Simulation summary

Within r²SCAN+rVV10, calcium zirconium tin oxide (Ca3ZrSn2O9) in No. 65 is found to have an electron effective mass of 0.33 m_0.
Within DFT-PBEsol, α-PbO2-type SnO2 in Pbcn is found to have a Debye temperature ΘD from the average sound velocity of 495.6 K. Experiment gives SnO2 (rutile, P42/mnm) a Debye temperature of 563 K.
Within DFT-r2SCAN, HfSi2 in Fm-3m is found to have an enthalpy of formation of 0.29 eV per atom.
ordered CdSe0.5Te0.5 in No. 115 was studied in rSCAN (remark: doubtful: it includes the strain energy of another functional's geometry), where its enthalpy of formation equals -0.64 eV per atom.
BiSb3SeTe5 in No. 8 was studied in r²SCAN+D3(BJ) (remark: doubtful: it includes the strain energy of another functional's geometry), where its enthalpy of formation equals -0.14 eV per atom.
Within DFT-PBEsol, rhenium molybdenum oxide (ReMoO6) in No. 11 (on the lattice of WMoO6) is found to have a theoretical bandgap of 0.00 eV.
Within DFT-r2SCAN, B3AlP4 in No. 8 is found to have a B-site bond length averaged over the 4 nearest neighbours of 2.019 angstrom.
Within LAK, AuPdSn2 in P-31m (remark: doubtful) is found to have an electronic DOS in a window of about ±0.4 eV centered on the Fermi energy of 0.310 states/eV per atom.
Within DFT-PBEsol, barium strontium titanium oxide (Ba2SrTi3O9) in No. 38 (-0.8% biaxial strain in the (001) plane) is found to have an electron effective mass of 0.61 m_0.
FePtPdNi in Pmmm (-1% uniaxial strain along [010]) was studied in WC, where its net magnetization equals 1.14 μ_B/atom.
barium palladium phosphide (BaPd2P2) in No. 139 (started as I4/mmm) was studied in MACE-MPA-0 (machine-learned potential) (remark: without LO-TO splitting), where its top zone-centre optical mode equals 289 cm⁻¹.
manganese tin oxide (Mn3SnO) in No. 166 was studied in DFT-PBE, where its cell volume per atom equals 13.6 A^3/atom.
NbTaCN in No. 38 (started as Pm) was studied in DFT-r2SCAN (remark: doubtful: it includes the strain energy of another functional's geometry), where its enthalpy of formation equals -0.91 eV per atom.
Within DFT-PBE, europium palladium ruthenium arsenide (EuPdRuAs2) in No. 129 is found to have a net magnetization of 1.36 μ_B/atom.
antifluorite rubidium telluride was studied in DFT-PBEsol, where its m.p. equals 886.6 K. When Rb2Te (phase not stated) is measured, the melting point is 775 °C.
Within DFT-PBEsol, palladium nickel silicide (PdNiSi2) in No. 11 (+0.75% biaxial strain in the (001) plane) is found to have a longest Si–X distance (X = first-shell neighbor) of 2.746 angstrom and a lattice strain Δd/d0 of the (001) planes of -0.532 %.
Within vdW-DF2, Cd5MgSe3Te3 in No. 156 (+1% uniaxial strain along [0001]) is found to have a theoretical bandgap of 0.29 eV.
Within LDA+SOC, D022 HfAl3 in I4/mmm (remark: doubtful: it includes the strain energy of another functional's geometry) is found to have an enthalpy of formation of -0.40 eV per atom.
Within DFT-PBE, cadmium fluoride in No. 136 is found to have a lowest q = 0 optical phonon frequency ν_opt (minus sign if imaginary) of 46.07 cm⁻¹, an average high-frequency dielectric constant of 2.582, a mean long-wavelength refractive index of 1.607 and an extraordinary minus ordinary refractive index of 0.044. Measurements on CdF2 (C1 (fluorite), Fm-3m) find a refractive index of 1.56 (at 589 nm). Measurements on CdF2 (fluorite, Fm-3m) find an electronic permittivity of 2.4.
Within PET-OMAD-S (machine-learned potential), tungsten molybdenum nitride (WMo2N3) in No. 164 (remark: without LO-TO splitting) is found to have a top zone-centre optical mode of 630 cm⁻¹.
gold in No. 139 was studied in DFT-r2SCAN, where its C44 equals 33.00 GPa.
magnesium selenide in No. 186 (+2.4% shear strain between [11-20] and [1-100]) was studied in DFT-PBE, where its hole conductivity effective mass (directional harmonic mean) equals 0.785 m_0, its ΔE vs. the undeformed cell equals 0.821 meV atom⁻¹ and its shearing stress (τ) equals 0.412 GPa.
potassium zinc sulfide (K6ZnS4) in No. 186 was studied in DFT-r2SCAN, where its density equals 2.244 g/cm^3, its mean NN distance equals 2.819 angstrom, its cell length a equals 9.790 angstrom, its length of lattice vector c equals 7.634 angstrom and its average distance from the S site to its first coordination shell equals 2.415 angstrom. Experimentally, it has a = 9.779, c = 7.623 Å (powder X-ray diffraction).
K10N3I in No. 187 (+2.4% uniaxial strain along [0001]) was studied in DFT-PBEsol, where its cell length a equals 10.34 angstrom, its length of lattice vector c equals 5.564 angstrom, its density equals 1.806 g/cm^3, its mean NN distance equals 2.910 angstrom, its shortest center-to-vertex distance in the I coordination polyhedron equals 4.007 angstrom and its longest I–X distance (X = first-shell neighbor) equals 4.007 angstrom.